Simulation summary

Calculations on NiPt [C2/m] with GGA-PBE yield a N(E) within ~0.2 eV of E_F of 1.465 states/eV per atom, a spin polarization near the Fermi level of -60.86 % and a largest local spin magnetic moment μ_spin of 0.793 μB. In the lab, Ni0.5Pt0.5 (alloy, Fm-3m) shows an ordered moment of 0.28 μB (for Ni, magnetic diffuse neutron scattering).
Calculations on the (111) surface of bcc Fe [Im-3m] (9.0 Å film) with PET-OMat-S (machine-learned potential) yield a surface energy γ of 2.77 J/m^2. In the lab, Fe (bcc, Im-3m) shows a mean surface energy of 2.1 J/m².
With PET-MAD-S 1.6 (machine-learned potential), we obtain for a (001) slab of galena (lead sulphide) [Fm-3m] (slab thickness = 14.8 Å) a surface energy γ of 0.26 J/m^2.
With GGA-PBE, we obtain for a (11-20)-oriented FePtNi2 surface [P-6m2] (slab thickness = 6.6 Å) a mean nearest-neighbour distance of 2.467 Å, a z_max − z_min of the slab's atomic positions of 5.366 Å and a minimum atomic pair distance r_min of 2.399 Å.
With SCAN, we obtain for neutral Cu at an interstitial site (Cu_i) in gamma-diindium triselenide (supercell of 30 atoms) a calculated largest eigenvalue gap in the neighborhood of the Fermi level of 0.684 eV and a calculated gap between the highest occupied and lowest unoccupied levels of 0.000 eV. In experiments on undoped In2Se3 (γ, P61), the band gap is 1.81 eV.
Calculations on SiSbAsO7 [P63] with GGA-PBE yield a mean atomic volume of 14.4 A^3/atom.
With r2SCAN meta-GGA, we obtain for a (110)-oriented BaHg surface [Pm-3m] (slab thickness = 17.3 Å) an electron work function of 2.53 eV.
With GGA-PBEsol, we obtain for Si on the Al site (SiAl) in LiRhAl2 [Fm-3m] (1/16 substitution) (remark: doubtful) a substitution energy E_sub of 0.17 eV.
With r2SCAN meta-GGA, we obtain for MnCo4Ni3 [P-4m2] a N(E) within ~0.4 eV of E_F of 0.815 states/eV per atom, a spin polarization near the Fermi level of -60.12 % and a largest local spin magnetic moment μ_spin of 3.295 μB.
With optB88-vdW, we obtain for Na4MoWO8 [F-43m] a formation energy from the elements of -2.42 eV/atom.
With DFT-LDA, we obtain for Rh2CoNiAl4 [P4/mmm] a N(E) within ~0.4 eV of E_F of 0.478 states/eV per atom and a largest local spin magnetic moment μ_spin of 0.001 μB.
Calculations on a (001)-oriented Ta2NbGe6 surface [C222] (slab thickness = 20.3 Å) with optB88-vdW yield an electron work function of 4.37 eV.
Calculations on Te on the Sb site (TeSb) (site 3 of 4) in ordered InAs0.2Sb0.8 [R3m] (doped with 25% tellurium) with rSCAN yield a N(E) within ~0.4 eV of E_F of 0.252 states/eV per atom.
With rVV10, we obtain for a 2D sheet of MnFePBr [Pmm2] (2 layers thick) a mean nearest-neighbour distance of 2.342 Å, a thickness between the outermost atoms of 9.112 Å and an average layer-to-layer distance of 5.866 Å.
Calculations on a (110)-oriented RhPtAl2 surface [P4/mmm] (slab thickness = 11.0 Å) with GGA-PBEsol yield a N(E) within ~0.2 eV of E_F of 0.367 states/eV per atom.
Calculations on SiC3O8 [C2] with GGA-PBEsol yield an average bond length from Si to its 4 closest atoms of 1.631 Å and an average bond length from C to its 4 closest atoms of 1.397 Å.
Calculations on Ga2Sc3InN6 [Cm] with GGA-PBEsol yield a formation energy from the elements of -1.02 eV/atom.
Calculations on spinel nickel cobalt sulphide with GGA-PBEsol yield a formation energy from the elements of -0.60 eV/atom.
With GGA-PBEsol, we obtain for a (100)-oriented ordered ZnS0.6Se0.4 surface [C2] (slab thickness = 13.0 Å) an electron affinity of 4.35 eV.
Calculations on a neutral Ge antisite on the Mg site (GeMg) in MgCdGe2As4 [I-4] (32-atom simulation cell, with respect to the elemental phases) with GGA-PBE (remark: doubtful) yield a defect formation enthalpy ΔH_f of 1.84 eV.
Calculations on a (110) slab of CoFe (thickness ≈ 12 Å, Ti substituted for the outermost Fe) with GGA-PBE yield a mean nearest-neighbour distance of 2.433 Å, a thickness between the outermost atoms of 10.53 Å and a minimum distance d_min from a substitution site to any atom in the rest of the slab of 2.493 Å.
Calculations on a (11-20)-oriented CuPt-type GaAs0.5Sb0.5 surface (slab thickness = 4.2 Å) with GGA-PBEsol yield a surface energy γ of 0.48 J/m^2.
With DFT-LDA, we obtain for Sn on the Si site (SnSi) (10-fold site) in CoNiSi4 [R-3m] (doped with 6.25% tin) a N(E) within ~0.4 eV of E_F of 0.203 states/eV per atom.
Calculations on a neutral Ge antisite on the C site (GeC) (site 2 of 5) in GeSi5C5Sn [P3m1] (36-atom simulation cell, with respect to the elemental phases) with GGA-PBE (remark: doubtful: it includes the strain energy of another functional's geometry) yield a defect formation enthalpy ΔH_f of 2.27 eV.